DFT results

* AlPt2Ta [P4/mmm, No. 123]: vdW-DF3-opt1 θ_D^el 272.9 K
* Zn3LiKO4 [Cm, No. 8]: PBEsol (remark: without LO-TO splitting) maximum zone-center phonon frequency (no LO-TO splitting) 635 cm^-1
* stannite-type CdCu2SiTe4, -1% [100] uniaxial strain: mBJ calculated energy band gap 0.94 eV
* Ta2PdSb3 [P-4m2]: HISS electronic density of states near the Fermi level (within about 0.4 eV) 0.465 states/eV per atom
* Cu2TiSe3 [C2/m]: PBEsol V/N 18.7 A^3/atom
* Ru3Ta2 [Fmmm, No. 69]: r²SCAN+D3(BJ)-ATM calculated energy band gap 0.00 eV
* half-Heusler NbCoSb: HSE06 formation enthalpy -0.12 eV per atom
* HgMg5S2Se2Te2 [P1, No. 1]: vdW-DF3-opt1 (remark: doubtful) direction-averaged hole mass m_h (harmonic mean) 0.717 m_0
* Zn2HfY [P4/mmm, No. 123]: SevenNet-0 (machine-learned potential) bulk modulus 85 GPa
* Al2GaScInN5 [Cm, No. 8]: PBEsol mean clamped-ion dielectric constant 6.011, static refractive index n(0) averaged over directions 2.452
* Na2K2SiO4 [C2/m, No. 12]: r²SCAN50 calculated energy band gap 4.82 eV
* Sn2Cd2P3Sb [C2, No. 5]: PBEsol bulk modulus 57 GPa
* GeBi2Te4 [R3m, No. 160]: rVV10 calculated E_g (direct) 0.408 eV [measured: GeBi2Te4 (trigonal, R-3m): band gap 0.19 eV]
* C3S [P-43m, No. 215]: LDA (remark: doubtful) direction-averaged hole mass m_h (harmonic mean) 2.163 m_0
* silver lanthanum double molybdate [I-4, No. 82], pressure: 15 GPa: r2SCAN V/N 12.2 A^3/atom
* AlInP2 [P3m1, No. 156], (0001) plane strained biaxially by -1.5%: HSE06 calculated energy band gap 2.05 eV [measured: Al0.5In0.5P (alloy, F-43m): smallest direct gap 2.61 eV (film, 6e+17 carriers per cm³, p-type cladding layer in laser structure, photoreflectance)]
* AlRhI6 [C2, No. 5]: rVV10 m_e* 0.86 m_0
* SrMgPdZn [R3m]: PBEsol electronic density of states near the Fermi level (within about 0.2 eV) 0.523 states/eV per atom, average Fermi velocity 6.208 10⁵ m/s, G_Hill 18.95 GPa, E_VRH 49.60 GPa, elastic tensor component C11 91.09 GPa, elastic tensor component C12 49.90 GPa
* AuAgC2N2S2 [Pmn2_1, No. 31]: HSE06 (remark: doubtful: the cell and its end members may not have kept one structure) enthalpy of mixing ΔH_mix from the Pnnm end members AgCNS and AuCNS 8.194 meV/atom
* BaSrMgB2S6 [Cm]: r2SCAN (remark: doubtful: the cell and its end members may not have kept one structure) enthalpy of mixing ΔH_mix from the C2/m end members Ba2MgB2S6 and Sr2MgB2S6 2.819 meV/atom
* Ag3PdSc4 [P4/mmm, No. 123]: PBEsol V/N 18.9 A^3/atom
* YAgZnAl2 [I4mm]: PBEsol elastic tensor component C33 130.7 GPa, elastic tensor component C44 51.10 GPa, ħω_p (directional average) 5.301 eV, unscreened plasma energy in the basal plane 5.427 eV, c-axis Drude plasma frequency 5.038 eV, (ρλ)_avg over directions 13.04 10⁻¹⁶ Ω m²
* Mg2Al2Te4Se [P-3m1], -0.5% uniaxial strain along [1-100]: r²SCAN+D3(BJ) calculated E_g (direct) 1.513 eV
* MnP-type tungsten monophosphide [Pnma, No. 62], -2% [100] uniaxial strain: PBEsol V/N 14.2 A^3/atom [measured: unstrained WP (Pnma): volume 14.39 Å³/atom (diffraction)]
* Cd2Si2P3Bi [C2]: PBEsol polycrystalline transverse sound velocity 2.432 km s⁻¹, θ_D^el 283.0 K
* Cd4SnSe5 [I-4, No. 82]: HSE06 crystallographic density D_x 5.207 g/cm3, average nearest-neighbour interatomic distance 2.691 Å, lattice parameter along the a axis 9.883 Å, c-axis length 6.290 Å, mean distance d_avg of the 4 nearest atoms from the Sn site 2.897 Å
* Rh4Ti [I4/mmm, No. 139]: r2SCAN crystallographic density D_x 10.81 g/cm3, average nearest-neighbour interatomic distance 2.656 Å, lattice parameter along the a axis 2.752 Å, c-axis length 18.64 Å, mean distance d_avg of the 12 nearest atoms from the Ti site 2.690 Å
* Ga2ZnCuSr [I-4m2, No. 119]: HSE06 softest optical mode frequency at q = 0 (negative if unstable) 53.83 cm^-1
* sodium tetrafluoroaurate(III) [I4/mcm, No. 140]: r²SCAN+D3(BJ) mean clamped-ion dielectric constant 2.509, static refractive index n(0) averaged over directions 1.584, linear birefringence (e-ray index minus o-ray index) 0.047
* Lu2IClBr4 [P1, No. 1]: rev-vdW-DF2 V/N 34.0 A^3/atom
* zinc metagermanate [R-3, No. 148], lattice parameters set to ZnSnO3 values: optB88-vdW calculated E_g (direct) 0.698 eV
* NiYSb [P6_3/mmc, No. 194]: HSE06 formation enthalpy -1.00 eV per atom